Computed values

- Ba3Al2SnO8 (Cm, No. 8): PBEsol electron effective mass m* 0.44 m₀
- Sb2TaNbTe8, 2D sheet: PBE calculated bandgap 0.00 eV
- PtAl2 (Fm-3m), on the lattice of PtIn2: PBE lowest q = 0 optical phonon frequency ν_opt (minus sign if imaginary) 98.57 cm-1
- Cu2ZnSnO4 (P-3m1, No. 164): PBEsol cell length a 3.248 Å, unit cell dimension c 11.44 Å, ρ 5.964 g/cm3, average distance from each atom to its closest neighbor 1.885 Å
- Ge3N4 (I-43d, No. 220), -2.4% uniaxial strain along [110]: PBEsol volume 11.2 Å3/atom
- MoSSe, 2D sheet, +0.75% uniaxial strain in its plane, at right angles to a shortest lattice vector: r2SCAN+rVV10 (remark: doubtful) ionisation energy 6.23 eV
- PtNi4CuAl6 (Pm, No. 6), +1.5% uniaxial strain along [010]: r2SCAN electronic DOS in a window of about ±0.4 eV centered on the Fermi energy 0.313 states/eV per atom
- KFe2BiAs (I4mm, No. 107): WC volume 21.3 Å3/atom
- Bi2Te3, 2D sheet: LDA ionisation energy 5.53 eV
- Ag2HgGe (F-43m): PBEsol electronic DOS in a window of about ±0.2 eV centered on the Fermi energy 0.422 states/eV per atom, ⟨vF⟩ 8.567 10⁵ m/s
- Cu3NbSe2S2 (Cmm2): rSCAN (remark: doubtful: it includes the strain energy of another functional's geometry) formation energy per atom -0.68 eV per atom
- Mo4SSe7 (Pm, No. 6), +2.4% uniaxial strain along [100]: GFN1-xTB (tight binding) (remark: doubtful: it relaxed to a cell whose proportions differ from the given one's by over 8%) volume 20.3 Å3/atom
- LiSbS3 (R3c, No. 161): PBEsol+SOC (remark: doubtful: it includes the strain energy of another functional's geometry) formation energy per atom -0.39 eV per atom
- Zr3InN4 (Pm-3m, No. 221): SevenNet-l3i5 (machine-learned potential) volume 12.6 Å3/atom
- TiSiC2 (P6_3mc, No. 186), -4.5% uniaxial strain along [1-100]: PBE mean lateral strain ε_lat 1.300 %
- BaRu2P2 (I4/mmm, No. 139): PBEsol electronic DOS in a window of about ±0.2 eV centered on the Fermi energy 0.320 states/eV per atom, Drude ħω_p (rms average over x, y and z) 3.373 eV, intraband plasma frequency ωp (E ∥ ab) 3.591 eV, c-axis unscreened plasma energy 2.890 eV, ρ0λ averaged over transport directions 22.97 10⁻¹⁶ Ω m², product of resistivity and electron mean free path in the ab plane 20.99 10⁻¹⁶ Ω m²
- InGaAl2P4 (P3m1, No. 156): GFN1-xTB (tight binding) volume 22.8 Å3/atom
- WMoN2 (P3m1, No. 156): MACE-MPA-0 (machine-learned potential) lowest q = 0 optical phonon frequency ν_opt (minus sign if imaginary) 82.77 cm-1
- Pb6SSe5 (C2/m, No. 12), at 2 GPa: GFN1-xTB (tight binding) volume 25.0 Å3/atom
- TiS (P6_3mc, No. 186): MACE-MPA-0 (machine-learned potential) energy relative to the R-3m phase 396.5 meV atom⁻¹
- MgVAsO6 (Cm), +1.5% uniaxial strain along [001]: r2SCAN cell length a 9.484 Å, cell length b 3.582 Å, unit cell dimension c 6.677 Å, ρ 3.705 g/cm3, average distance from each atom to its closest neighbor 1.735 Å, min. As–1NN distance 1.652 Å
- InHgO (P4/mmm, No. 123): AM05 electronic DOS in a window of about ±0.2 eV centered on the Fermi energy 0.397 states/eV per atom, ⟨vF⟩ 7.106 10⁵ m/s
- t-ZrO2, +2% biaxial strain in the (110) plane, other dimensions held: LDA calculated minimum direct band gap 3.973 eV; vs experiment: ZrO2 (tetragonal, P42/nmc): smallest direct gap 5.87 eV (film, nanostructure, 5 nm layers in Al2O3 nanolaminate, Al2O3 absorption subtracted, optical transmission and reflection)
- TaW2MoS8 (Pmm2, No. 25): GFN1-xTB (tight binding) electronic DOS in a window of about ±0.4 eV centered on the Fermi energy 0.375 states/eV per atom, Voigt–Reuss–Hill shear modulus 30.88 GPa, Hill Young's modulus EH 79.32 GPa, ν (Hill average) 0.284
- CuAu-I-type PtMn: SevenNet-l3i5 (machine-learned potential) (remark: not the ground state) c44 90.50 GPa, ν (Hill average) 0.383, longitudinal wave velocity of the polycrystalline aggregate 4.399 km s⁻¹, transverse acoustic velocity vT in polycrystalline form 1.914 km s⁻¹, elastic Debye temperature θD 259.8 K
- Y2PF3 (Cmmm, No. 65): PBEsol elastic Debye temperature θD 326.0 K
- rock-salt KCl (Fm-3m): PBE Voigt–Reuss–Hill shear modulus 9.36 GPa, Hill Young's modulus EH 23.56 GPa, c11 36.56 GPa, c12 6.11 GPa, c44 6.69 GPa; vs experiment: shear modulus 9.44 GPa (rock salt, 295 K, Hill average from single-crystal elastic constants, ultrasonic pulse), Young's modulus 25 GPa (cubic, 293 K, polycrystalline average calculated from single-crystal elastic data), C11 40 GPa (NaCl type, single crystal), C12 7.12 GPa (300 K), C44 6.27 GPa (single crystal, 298 K, adiabatic)
- antiperovskite ZnCo3C: LDA volume 9.8 Å3/atom
- In6P3As2Sb (P-4m2, No. 115), at 8 GPa: PET-OMAD-S (machine-learned potential) volume 24.9 Å3/atom
- 2H-WSe2 (P6_3/mmc, No. 194): GFN1-xTB (tight binding) hole conductivity effective mass (directional harmonic mean) 0.770 m₀; vs experiment: WSe2 (1H monolayer, P63/mmc): hole mass 0.4 m_e (monolayer, doped, scanning SET compressibility)
- 39R-SiC, +2.25% uniaxial strain along [0001]: GFN1-xTB (tight binding) calculated bandgap 2.15 eV; vs experiment: unstrained SiC (phase not stated): band gap 3.26 eV
- Ge5Si9 (R3m, No. 160), -0.75% uniaxial strain along [0001]: GFN1-xTB (tight binding) calculated bandgap 0.31 eV